* ZrRe<sub>4</sub>Ge<sub>2</sub> (space group P4<sub>2</sub>/mnm): r2SCAN atomic volume 16.1 Å3/atom
* Ba<sub>6</sub>Hf<sub>4</sub>O<sub>13</sub>(001) surface (space group P4/mmm): r2SCAN surface energy γ 0.52 J m⁻²
* NiAsP (space group P2<sub>1</sub>3): OFR2 atomic volume 14.5 Å3/atom
* YIrAl (space group Pnma), (100) surface: r2SCAN surface energy γ 1.53 J m⁻²
* dibismuth tritelluride (space group Fd-3m): r2SCAN+rVV10 bulk modulus B 6 GPa [lab value: Bi2Te3 (R-3m): bulk modulus = 37.4 GPa (at room temperature)]
* ZrNiB<sub>2</sub> (space group Cmcm): r2SCAN magnetic moment per atom 0.00 μB per atom
* Mn<sub>3</sub>Pd<sub>2</sub> (space group P2/m): r2SCAN+rVV10 calculated E<sub>g</sub> 0.00 eV
* W<sub>4</sub>TeS<sub>7</sub> (space group R3m): r2SCAN+D4 magnetic moment per atom 0.00 μB per atom
* V5Ni2Ru (space group Pmm2): r2SCAN E<sub>form</sub> -0.18 eV atom⁻¹
* Ni<sub>7</sub>Pt<sub>2</sub>B<sub>8</sub>(001) surface (space group C2/m), slab: large: BEEF-vdW, on RPBE's structures H adsorption energy (BEEF-vdW) -0.20 eV, S adsorption energy (BEEF-vdW) -1.14 eV, E<sub>ads</sub>(H) − E<sub>ads</sub>(S) (BEEF-vdW) 0.94 eV
* Lu<sub>15</sub>MgTi<sub>7</sub>SbO<sub>40</sub> (space group P1): r2SCANh E<sub>form</sub> -3.52 eV atom⁻¹
* YGa<sub>2</sub> (space group I4<sub>1</sub>/amd): r2SCAN magnetic moment per atom 0.00 μB per atom